First-principles data

Crystal; Space group; Case; Functional; Remark; Result; experiment
monoclinic Cs2InGaSe4; #12; -; HSE06 hybrid DFT; -; computed electronic band gap 2.04 eV; -
hexagonal Mn4Be3; #191; -; r2SCAN meta-GGA; -; "crystallographic density Dx 5.50 g/cm³; ΔE vs. competing phases 91 meV per atom; E_coh 3.54 eV per atom; density of states at the Fermi level 0.48 per eV per atom"; -
monoclinic TlCuMnS2; #9; -; r2SCAN meta-GGA; -; E_form -0.63 eV per atom; -
tetragonal KNaMn4P4; #123; double counting: fixed, kelvin: 600; PBEsol+DMFT at 600 K with a fixed double counting, paramagnetic; -; "PM-state E_gap (DMFT) 0.0 eV; maximum persistent local moment μ_loc (one Cartesian component, paramagnetic DMFT) 3.0 μ_B; max. local √⟨m_z²⟩ (DMFT) 3.28 μ_B"; -
orthorhombic Sr2Co2O5; #38; -; r²SCAN+U; -; E_form -2.09 eV per atom; -
monoclinic Ti5Mo5Ge2B4; #8; -; GGA-PBE; -; E_form -0.63 eV per atom; -
KF·2H2O; Pmc21; -; r²SCAN+rVV10; -; "crystallographic density Dx 1.75 g/cm³; ΔE vs. competing phases -5 meV per atom; E_coh 3.66 eV per atom"; density 1.671 g/cm³ (orthorhombic)
monoclinic KNdSiS4; #4; -; r2SCAN meta-GGA; -; "crystallographic density Dx 3.13 g/cm³; ΔE vs. competing phases -52 meV per atom"; KNdSiS4 (monoclinic): density 3.211 g/cm³ (single crystal, X-ray density)
Sc3Sb; Pm-3m; -; GGA-PBE; -; V/N 22.7 Å³ per atom; -
rhombohedral CsDyMg2S4; #166; -; r²SCAN+rVV10; 4f moments left out; net magnetic moment μ 0.00 μB/atom; -
cubic Cs2KSmCl6; #225; -; r²SCAN+rVV10; -; V/N 35.0 Å³ per atom; -
NiSn(BO3)2; R-3; -; r²SCAN+U; -; E_form -2.20 eV per atom; -
La2CoVO6; P21/c; -; GGA-PBE; -; "largest atomic magnetic moment 2.25 μ_B; μ0M 0.19 T; abs((N_↑ − N_↓)/(N_↑ + N_↓)) at EF 100 %; energy change from FM to the most stable non-FM ordering 19 meV per magnetic atom"; -
Li2TcCl6; C2/m; double counting: following, kelvin: 600; PBEsol+DMFT at 600 K; -; relative spectral weight of the magnetic ions at the poorer edge of that gap 0.0 %; -
tetragonal CsCo2S2; #139; -; r2SCAN meta-GGA; -; "crystallographic density Dx 5.03 g/cm³; ΔE vs. competing phases 46 meV per atom; E_coh 3.93 eV per atom; density of states at the Fermi level 0.45 per eV per atom"; -
tetragonal RbAuO; #139; -; HSE06 hybrid DFT; -; computed electronic band gap 2.73 eV; -
hexagonal Gd2CBr; #194; -; r2SCAN meta-GGA; -; computed electronic band gap 0.00 eV; -
PtIBr; P-1; -; r²SCAN+rVV10; -; V/N 28.9 Å³ per atom; -
CsPbBr3; C2/m; -; HSEsol; -; V/N 40.5 Å³ per atom; CsPbBr3 (Pnma): volume 39.83 Å³/atom (diffraction)
rocksalt VC; #225; -; GGA-PBE; -; "shear modulus of elasticity 214 GPa; Young's modulus 521 GPa"; shear modulus 163 GPa (polycrystal, 298 K), Young's modulus 434 GPa (B1)
Hf9Re4B; P63/mmc; -; r2SCAN meta-GGA; -; E_form -0.38 eV per atom; -
orthorhombic Rh2Ir3Si3; #55; -; GGA-PBE; -; computed electronic band gap 0.00 eV; -
trigonal KSb(BF4)F3; #143; -; GGA-PBE; -; net magnetic moment μ 0.00 μB/atom; -
Tl2HgTe4; I-42d; -; r²SCAN+rVV10; -; computed electronic band gap 0.00 eV; -